First-principles data

* trigonal Pt₂CuAl₆ (space group P-3m1, no. 164): r2SCAN+SOC density of states within about 0.2 eV of the Fermi level 0.330 states/eV per atom
* cubic MgCu₄Sn (space group F-43m, no. 216), +2% isotropic strain within the (001) plane: HSE06 volume 15 Å³/atom
* delta-Al₃Ni₂ (space group P-3m1, no. 164): PET-OMat-S (machine-learned potential) volume 14 Å³/atom
* cubic Au₃In (space group Pm-3m, no. 221): optB86b-vdW volume 18 Å³/atom [experimental value: Au3In (Pmmn): volume 17.98 Å³/atom (diffraction)]
* orthorhombic MgTi₂Ta (space group Cmmm, no. 65), in the unit cell of MgSc₂Ta: PBEsol+DMFT calculated band gap 0.0 eV
* Mg3AuCu2 (space group P-3m1): AM05 density of states within about 0.2 eV of the Fermi level 0.294 states/eV per atom
* SiGe3N4O2 (space group P1): r2SCAN+D3(BJ)-ATM formation energy -0.9 eV/atom
* tetragonal MgLa₄Cu (space group P4/mmm, no. 123): BEEF-vdW volume 31 Å³/atom
* cubic Nb₃Hg (space group Pm-3n, no. 223): vdW-DF2 lowest optical phonon at the zone centre (negative if imaginary) 63.23 cm⁻¹
* monoclinic SbScSe₂Te (space group Cm, no. 8): r2SCAN+D3(BJ) volume 28 Å³/atom
* monoclinic Ta₂Ru₂IrCo₃ (space group C2/m, no. 12): PBEsol (remark: without LO-TO splitting) highest zone-center phonon 277 cm-1
* rhombohedral CS₁₄ (space group R-3m, no. 166): HSE06+D3 calculated band gap 3.6 eV
* monoclinic LaScTa₂O₈ (space group C2, no. 5), in the unit cell of LaLuTa₂O₈: HSE06 (remark: without LO-TO splitting) highest zone-center phonon 791 cm-1
* tetragonal LaRh₂NiB (space group P4/mmm, no. 123): PET-OMat-S (machine-learned potential) volume 15 Å³/atom
* rock-salt cadmium sulfide, +3% [001] uniaxial strain: PBEsol energy relative to the unstrained cell 5.547 meV/atom, uniaxial stress, positive in tension 2.840 GPa
* tetragonal Sc₃In₂Al (space group P4/mmm, no. 123): HSE06 density of states within about 0.2 eV of the Fermi level 0.533 states/eV per atom
* Hf2TiSe4Te2 (space group C2/m): r2SCAN+D3(BJ)-ATM+SOC volume 26 Å³/atom
* hexagonal zirconium monoarsenide (space group P6₃/mmc, no. 194), atoms initially in the NiAs-type arrangement: HSE03+SOC density of states within about 0.2 eV of the Fermi level 0.508 states/eV per atom, mean Fermi velocity 4.489 10⁵ m/s
* Y4HfZrN6 (space group C2/m): HSEsol calculated band gap 0.0 eV
* Ru3Ni2 (space group Cmmm): PET-OMat-S (machine-learned potential) shear modulus (Hill average) 118.6 GPa, Young's modulus (Hill average) 307.0 GPa, Poisson's ratio (Hill average) 0.294, longitudinal speed of sound in a polycrystal 6.076 km/s, transverse speed of sound in a polycrystal 3.284 km/s, elastic Debye temperature 467.7 K
* cubic IrGe₂ (space group Fm-3m, no. 225): PBEsol lowest optical phonon at the zone centre (negative if imaginary) 168.3 cm⁻¹, electron-phonon coupling constant λ 0.718, electrons' mean free path at 300 K 5.991 nm
* monoclinic CdSnZn₂Te₄ (space group C2/m, no. 12): LDA density of states within about 0.2 eV of the Fermi level 0.182 states/eV per atom
* Ba2Sr2Cd4Si3Ge (space group I4mm): GAM formation energy 0.0 eV/atom
* orthorhombic indium monosulfide (space group Pnnm, no. 58), -0.5% isotropic strain within the (001) plane: PBEsol+D3 (remark: doubtful: it relaxed to a cell whose proportions differ from the given one's by over 8%) energy relative to the unstrained cell 0.365 meV/atom, mean in-plane stress, positive in tension -0.541 GPa
* CaMgPtGaO6 (space group R3): LDA volume 11 Å³/atom
* orthorhombic CaLaNiCu (space group Amm2, no. 38), -4.5% [001] uniaxial strain: HSE06 lowest optical phonon at the zone centre (negative if imaginary) 78.46 cm⁻¹
* tetragonal germanium disulfide (space group P4₂/nmc, no. 137): rev-vdW-DF2 volume 22 Å³/atom [experimental value: GeS2 (I-42d): volume 22.88 Å³/atom (diffraction)]
* tetragonal PbSiN₂ (space group I-42d, no. 122), in the unit cell of CaSiN₂: PET-MAD-S 1.6 (machine-learned potential) lowest optical phonon at the zone centre (negative if imaginary) -228.5 cm⁻¹
* orthorhombic Mo₂PdSi₃ (space group Amm2, no. 38): r2SCAN+SOC volume 14 Å³/atom
* tetragonal Cd₃Mg₂SeTe₄ (space group I-4m2, no. 119): AM05 calculated band gap 1.1 eV
* Na2InGaSe4 (space group I-4): PET-MAD-S 1.6 (machine-learned potential) bulk modulus 28 GPa
* tetragonal ZnIn₂SnP₄ (space group I-42m, no. 121): PBEsol+D3(BJ) electron effective mass 0.07 m_e